NaBiS2 (Pm, monoclinic) was studied in r2SCANh, where its calculated band gap equals 1.93 eV. As measured, NaBiS2 (alloy, Fm-3m) has a band gap of 1.4 eV (nanostructure, optical absorption).
Within r²SCAN, CsNa2VSe4 (I-42m, tetragonal) is found to have a calculated band gap of 1.30 eV.
RuNiCu (Imm2) was studied in TPSS, where its calculated band gap equals 0.00 eV.
Within LDA, RuGa2 (Fddd) (+1% biaxial strain in the (001) plane) is found to have a calculated band gap of 0.17 eV. In the lab, unstrained RuGa2 (Fddd) shows a band gap of 0.42 eV.
Within HSE, Ga2Sc3N5 (I4/mmm) is found to have a calculated band gap of 1.52 eV.
Within LDA, stannite Cu2CdSiTe4 (under biaxial strain of +2.4% in the (110) plane) (remark: doubtful: the gap is so narrow that the bands may be crossed or inverted) is found to have a calculated band gap of 0.07 eV.
TaNiGa (Cmcm, orthorhombic) (under biaxial strain of -3% in the (010) plane) was studied in HSE, where its calculated band gap equals 0.00 eV.
Within TPSSh, Fe2As2N3Br3 (P1, triclinic) is found to have a calculated band gap of 1.11 eV.
ordered Cs0.4Na0.2Li0.4Br (P1, triclinic) (under uniaxial strain of -3% in the [100] direction) was studied in GGA-PBEsol, where its calculated band gap equals 4.21 eV.
Sc2In2AlN5 (R3m) (R3m order with 25% unlike pairs) was studied in r²SCAN, where its calculated band gap equals 2.17 eV.
Within GGA-PBEsol, Rb2SiF6 (Fm-3m) (on the lattice of Cs2SiF6) is found to have a calculated band gap of 6.63 eV.
ordered Hf0.6Ti0.4Se1.8Te0.2 (P3m1, trigonal) (under uniaxial strain of -4.5% in the [11-20] direction) was studied in LDA, where its calculated band gap equals 0.00 eV.
LaGaAsBi (C222_1, orthorhombic) (lattice parameters set to LaGaSbBi values) was studied in HSE, where its calculated band gap equals 0.00 eV.
Within PBEsol+SOC, WCr2PtC (P4/mmm, tetragonal) is found to have a calculated band gap of 0.00 eV.
Within DD-PBE0, Li6PO5I (F-43m, cubic) ((001)-plane biaxial strain: +3%, cell clamped out of plane) is found to have a calculated band gap of 7.89 eV.
ordered Hf0.25Zr0.25Ti1.5Mn (I4/mmm, tetragonal) was studied in HSE, where its calculated band gap equals 0.00 eV.
Be3Zn3S4Te2 (P3m1, trigonal) (under biaxial strain of +1.5% in the (0001) plane) was studied in HSE, where its calculated band gap equals 2.35 eV.
Ca2NiPtO6 (P-3m1) was studied in HSE, where its calculated band gap equals 2.54 eV.
C3H20N4O10 (Fmm2) (at 3 GPa) was studied in DD-RSH-CAM, where its calculated band gap equals 10.16 eV.
Within HSE, Y6PdIn2 (P-62m) is found to have a calculated band gap of 0.00 eV.
Au2Ag6Bi (Immm) (at 1.5 GPa) was studied in GGA-PBEsol, where its calculated band gap equals 0.00 eV.
Within optB88-vdW, Ca3GeO (Imma, orthorhombic) (under uniaxial strain of +1% in the [100] direction) (remark: doubtful: the gap is so narrow that the bands may be crossed or inverted) is found to have a calculated band gap of 0.08 eV. Experiment gives unstrained Ca3GeO (Imma) a band gap of 0.8 eV (powder, diffuse reflectance).
Within HSE, Zn5Te2SSe2 (P1) (P1 order with 61% unlike pairs) is found to have a calculated band gap of 2.26 eV.
Within r2SCAN+rVV10, ordered Si0.5Ge1.5N2O (P1, triclinic) (under biaxial strain of +3% in the (001) plane) is found to have a calculated band gap of 3.41 eV.
Mn4Ni5 (I4/mmm, tetragonal) (under biaxial strain of -3% in the (001) plane) was studied in GGA-PBEsol (remark: not the ground state), where its calculated band gap equals 0.00 eV.
Within vdW-DF, foordite Nb2SnO6 is found to have a calculated band gap of 1.80 eV. When it is measured, the optical gap is 2.33 eV (roughly, with about 2.45 eV in most powders from a flux, at an unstated temperature, by diffuse reflectance).
Within r²SCAN, Hf2CdC (Cmcm, orthorhombic) is found to have a calculated band gap of 0.00 eV.
Cd4SnSe5 (I4/mmm) (+1.5% uniaxial strain along [110]) was studied in HSE, where its calculated band gap equals 0.00 eV.
Within LDA, ordered BaAg2In1.5Ga0.5 (P-4m2, tetragonal) is found to have a calculated band gap of 0.00 eV.
Within TASK, Na2LiSbSe4 (I-4) (on the lattice of Na2LiPSe4) is found to have a calculated band gap of 2.11 eV.
AuBi (P6_3/mmc, hexagonal) was studied in HISS+SOC, where its calculated band gap equals 0.00 eV.
SbP (C2/m, monoclinic) (under 1 GPa pressure) was studied in TM, where its calculated band gap equals 0.00 eV.